{"compound": "As2 Ga2 In1 Sb1", "space_group": "P3m1, #156", "method": "PBEsol", "remark": "without LO-TO splitting", "maximum zone-center phonon frequency (no LO-TO splitting) [cm-1]": 245}
{"compound": "C1 Ge7", "space_group": "P-43m, #215", "method": "r2SCAN", "V/N [A^3/atom]": 19.9}
{"compound": "Mo1 Ti1", "space_group": "Cmmm, #65", "method": "optB88-vdW", "softest optical mode frequency at q = 0 (negative if unstable) [cm-1]": 169.7}
{"compound": "MnFeCo2", "space_group": "P4mm", "system": "+0.5% uniaxial strain along [100]", "method": "r2SCAN", "density of electronic states g(E) within roughly 0.2 eV on either side of the Fermi level [states/eV per atom]": 0.727, "mean Fermi velocity ⟨v_F⟩ [10⁵ m/s]": 3.324, "spin polarisation of the electronic states near the Fermi level [%]": -34.32, "largest local magnetic moment (spin contribution) [μB]": 2.988}
{"compound": "S3 Se1 Te1 Zn5", "space_group": "R3m, #160", "system": "-3.6% (0001) biaxial strain", "method": "Stillinger-Weber (force field)", "strain energy [meV/atom]": 34.58, "half-trace of the in-plane stress tensor (compression negative) [GPa]": -6.667}
{"compound": "A15 Cr3Ge", "system": "+2% (001) biaxial strain", "method": "PET-OMAD-S (machine-learned potential)", "V/N [A^3/atom]": 11.9}
{"compound": "S2 Sn1", "system": "2D form, with the lattice vectors of PtS2", "method": "PBE", "VBM depth below vacuum [eV]": 6.50}
{"compound": "Mg2 O5 Zn3", "space_group": "I-4m2, #119", "system": "-0.75% strain applied along the [001] axis", "method": "PBEsol", "average transverse strain [%]": 0.318}
{"compound": "Al4 As2 P1 Sb1", "space_group": "Pmm2, #25", "system": "+0.8% strain applied along the [100] axis", "method": "PBEsol", "maximum distance from Sb to its first-shell neighbors [Å]": 2.643, "average transverse strain [%]": -0.210}
{"compound": "Li1 Pd2 Sn1", "space_group": "Fm-3m, #225", "method": "PET-MAD-S 1.6 (machine-learned potential)", "formation energy per atom [eV/atom]": -0.65}
{"compound": "rock-salt CsCl", "space_group": "Fm-3m, #225", "system": "P = 1 GPa", "method": "PBE", "remark": "without LO-TO splitting", "maximum zone-center phonon frequency (no LO-TO splitting) [cm-1]": 106, "measured": "CsCl (Pm-3m): highest zone-centre phonon 101 cm⁻¹ (film, far-infrared transmission)"}
{"compound": "Pb2 S1 Se2 Sn1", "space_group": "Immm, #71", "method": "r2SCAN+rVV10", "V/N [A^3/atom]": 27.3}